Relaxed structures from a DFT study of 2H-WS2 (P63/mmc) with Cl on 1% of the S sites (3.7×10²⁰ cm⁻³); bulk layered crystal, periodic array of neutral dopants, at the undoped r2SCAN+rVV10 lattice

They can include metastable forms, forms that only their symmetry keeps from distorting, and reference structures, such as a clean host or a free molecule. Many lattices were held, and may come from another functional.

A doped cell (1 Cl, 99 S and 50 W atoms), relaxed in r2SCAN+rVV10 on the undoped crystal's lattice:
150
Lattice="0 0 12.4942 7.9262 13.7286 0 -7.9262 13.7286 0" pbc="T T T"
S 0 3.661 1.557
S -1.585 6.406 1.557
S 1.585 6.406 1.557
S -3.17 9.152 1.557
S 0 9.153 1.558
S 3.17 9.152 1.557
S -4.755 11.899 1.555
S -1.585 11.899 1.557
S 1.585 11.899 1.557
S 4.755 11.899 1.555
S -6.341 14.645 1.557
S -3.17 14.644 1.557
S 0 14.644 1.557
S 3.17 14.644 1.557
S 6.341 14.645 1.557
S -4.756 17.389 1.558
S -1.585 17.389 1.557
S 1.585 17.389 1.557
S 4.756 17.389 1.558
S -3.171 20.135 1.557
S 0 20.134 1.555
S 3.171 20.135 1.557
S -1.586 22.881 1.553
S 1.586 22.881 1.553
S 0 25.627 1.553
W 0 1.831 3.123
W -1.585 4.576 3.124
W 1.585 4.576 3.124
W -3.17 7.322 3.123
W 0 7.322 3.124
W 3.17 7.322 3.123
W -4.756 10.068 3.122
W -1.585 10.068 3.124
W 1.585 10.068 3.124
W 4.756 10.068 3.122
W -6.341 12.813 3.122
W -3.17 12.814 3.124
W 0 12.814 3.124
W 3.17 12.814 3.124
W 6.341 12.813 3.122
W -4.755 15.559 3.124
W -1.585 15.559 3.124
W 1.585 15.559 3.124
W 4.755 15.559 3.124
W -3.17 18.304 3.124
W 0 18.304 3.124
W 3.17 18.304 3.124
W -1.584 21.051 3.122
W 1.584 21.051 3.122
W 0 23.796 3.119
S 0 3.661 4.691
S -1.585 6.407 4.691
S 1.585 6.407 4.691
S -3.171 9.153 4.689
S 0 9.153 4.69
S 3.171 9.153 4.689
S -4.756 11.898 4.689
S -1.585 11.898 4.691
S 1.585 11.898 4.691
S 4.756 11.898 4.689
S -6.341 14.643 4.689
S -3.17 14.644 4.691
S 0 14.644 4.692
S 3.17 14.644 4.691
S 6.341 14.643 4.689
S -4.755 17.389 4.69
S -1.585 17.389 4.691
S 1.585 17.389 4.691
S 4.755 17.389 4.69
S -3.17 20.136 4.689
S 0 20.136 4.689
S 3.17 20.136 4.689
S -1.585 22.881 4.687
S 1.585 22.881 4.687
S 0 25.626 4.687
Cl 0 23.796 7.695
S 0 1.836 7.803
S -1.585 4.576 7.805
S 1.585 4.576 7.805
S -3.166 7.319 7.803
S 0 7.321 7.805
S 3.166 7.319 7.803
S -4.745 10.065 7.797
S -1.582 10.069 7.806
S 1.582 10.069 7.806
S 4.745 10.065 7.797
S -6.338 12.824 7.797
S -3.176 12.81 7.81
S 0 12.814 7.808
S 3.176 12.81 7.81
S 6.338 12.824 7.797
S -4.753 15.562 7.806
S -1.584 15.559 7.808
S 1.584 15.559 7.808
S 4.753 15.562 7.806
S -3.171 18.301 7.806
S 0 18.311 7.81
S 3.171 18.301 7.806
S -1.593 21.043 7.797
S 1.593 21.043 7.797
W 0 3.663 9.372
W -1.583 6.405 9.372
W 1.583 6.405 9.372
W 0 9.15 9.374
W -3.169 9.152 9.369
W 3.169 9.152 9.369
W -4.771 11.889 9.371
W -1.585 11.897 9.374
W 1.585 11.897 9.374
W 4.771 11.889 9.371
W -6.341 14.646 9.369
W -3.171 14.644 9.374
W 0 14.644 9.375
W 3.171 14.644 9.374
W 6.341 14.646 9.369
W -4.758 17.391 9.374
W -1.586 17.39 9.374
W 1.586 17.39 9.374
W 4.758 17.391 9.374
W -3.172 20.134 9.369
W 3.172 20.134 9.369
W 0 20.153 9.371
W -1.614 22.864 9.37
W 1.614 22.864 9.37
W 0 25.66 9.37
S 0 1.832 10.938
S -1.584 4.577 10.941
S 1.584 4.577 10.941
S -3.169 7.321 10.938
S 0 7.321 10.941
S 3.169 7.321 10.938
S -4.757 10.056 10.942
S -1.586 10.066 10.94
S 1.586 10.066 10.94
S 4.757 10.056 10.942
S -6.352 12.818 10.942
S -3.179 12.809 10.937
S 0 12.813 10.942
S 3.179 12.809 10.937
S 6.352 12.818 10.942
S -4.758 15.559 10.94
S -1.586 15.559 10.942
S 1.586 15.559 10.942
S 4.758 15.559 10.94
S -3.172 18.306 10.94
S 0 18.314 10.937
S 3.172 18.306 10.94
S -1.595 21.058 10.942
S 1.595 21.058 10.942
S 0 23.796 10.893

A doped cell (1 Cl, 99 S and 50 W atoms, net moment 1 μB), relaxed in r2SCAN+rVV10 on the undoped crystal's lattice:
150
Lattice="0 0 12.4942 7.9262 13.7286 0 -7.9262 13.7286 0" pbc="T T T"
S -0.001 3.662 1.557
S -1.586 6.407 1.558
S 1.584 6.407 1.557
S -3.169 9.151 1.558
S -0.001 9.152 1.558
S 3.168 9.152 1.555
S -4.754 11.899 1.556
S -1.585 11.898 1.558
S 1.584 11.899 1.557
S 4.754 11.899 1.553
S -6.34 14.645 1.555
S -3.17 14.644 1.557
S -0.001 14.644 1.558
S 3.169 14.645 1.557
S 6.34 14.646 1.555
S -4.756 17.39 1.556
S -1.585 17.389 1.557
S 1.585 17.39 1.558
S 4.755 17.391 1.558
S -3.172 20.134 1.555
S 0 20.134 1.556
S 3.172 20.135 1.558
S -1.586 22.881 1.552
S 1.585 22.881 1.554
S 0 25.628 1.552
W 0 1.831 3.121
W -1.585 4.576 3.124
W 1.585 4.576 3.122
W -3.17 7.322 3.125
W 0 7.322 3.124
W 3.17 7.322 3.121
W -4.756 10.068 3.121
W -1.586 10.068 3.124
W 1.584 10.068 3.122
W 4.755 10.068 3.119
W -6.341 12.814 3.119
W -3.17 12.814 3.123
W -0.001 12.814 3.124
W 3.17 12.814 3.121
W 6.34 12.814 3.119
W -4.756 15.559 3.122
W -1.586 15.559 3.124
W 1.584 15.559 3.124
W 4.755 15.559 3.122
W -3.171 18.305 3.122
W 0 18.305 3.123
W 3.17 18.305 3.124
W -1.586 21.05 3.119
W 1.585 21.05 3.121
W -0.001 23.797 3.118
S 0 3.66 4.689
S -1.585 6.407 4.691
S 1.586 6.407 4.689
S -3.172 9.153 4.69
S 0 9.153 4.69
S 3.171 9.153 4.687
S -4.757 11.898 4.688
S -1.586 11.898 4.69
S 1.585 11.898 4.689
S 4.756 11.898 4.686
S -6.341 14.644 4.687
S -3.171 14.644 4.689
S 0 14.644 4.69
S 3.17 14.644 4.689
S 6.341 14.644 4.687
S -4.756 17.39 4.689
S -1.586 17.39 4.689
S 1.585 17.39 4.69
S 4.755 17.389 4.69
S -3.17 20.136 4.687
S -0.001 20.137 4.688
S 3.169 20.136 4.69
S -1.588 22.88 4.682
S 1.584 22.882 4.685
S 0 25.63 4.682
Cl -0.145 23.88 7.588
S -0.001 1.835 7.799
S -1.586 4.578 7.807
S 1.585 4.576 7.803
S -3.171 7.322 7.821
S -0.002 7.322 7.807
S 3.166 7.32 7.799
S -4.772 10.049 7.83
S -1.588 10.066 7.81
S 1.578 10.069 7.805
S 4.727 10.07 7.791
S -6.33 12.817 7.795
S -3.176 12.805 7.813
S -0.002 12.813 7.808
S 3.168 12.815 7.804
S 6.325 12.837 7.791
S -4.753 15.56 7.802
S -1.583 15.558 7.803
S 1.585 15.561 7.808
S 4.751 15.565 7.805
S -3.17 18.302 7.802
S 0.005 18.314 7.813
S 3.17 18.308 7.81
S -1.583 21.039 7.795
S 1.593 21.074 7.83
W -1.603 22.882 9.339
W -0.01 25.642 9.339
W 0.001 3.661 9.37
W -1.581 6.404 9.377
W 1.586 6.406 9.37
W -3.161 9.154 9.389
W 0.001 9.152 9.374
W 3.165 9.152 9.366
W -4.765 11.887 9.378
W -1.584 11.896 9.376
W 1.585 11.898 9.372
W 4.761 11.895 9.363
W -6.343 14.644 9.362
W -3.17 14.643 9.37
W 0 14.644 9.373
W 3.171 14.644 9.372
W 6.339 14.648 9.366
W -4.756 17.39 9.369
W -1.584 17.389 9.37
W 1.587 17.39 9.376
W 4.757 17.389 9.374
W -3.171 20.137 9.362
W 0.006 20.149 9.378
W 3.174 20.126 9.389
W 1.648 22.845 9.468
S 0.002 1.828 10.933
S -1.581 4.572 10.94
S 1.587 4.575 10.936
S -3.16 7.316 10.949
S 0.005 7.32 10.94
S 3.173 7.321 10.933
S -1.573 10.069 10.948
S 1.588 10.068 10.939
S 4.767 10.057 10.926
S -6.362 12.81 10.925
S -3.175 12.815 10.937
S 0.002 12.815 10.94
S 3.178 12.809 10.935
S 6.356 12.809 10.926
S -4.759 15.556 10.933
S -1.587 15.56 10.937
S 1.585 15.557 10.94
S 4.757 15.556 10.939
S -3.17 18.309 10.933
S -0.004 18.308 10.937
S 3.175 18.293 10.948
S -1.593 21.071 10.925
S -0.002 23.798 10.885
S -4.719 10.075 10.983
S 1.597 21.015 10.983
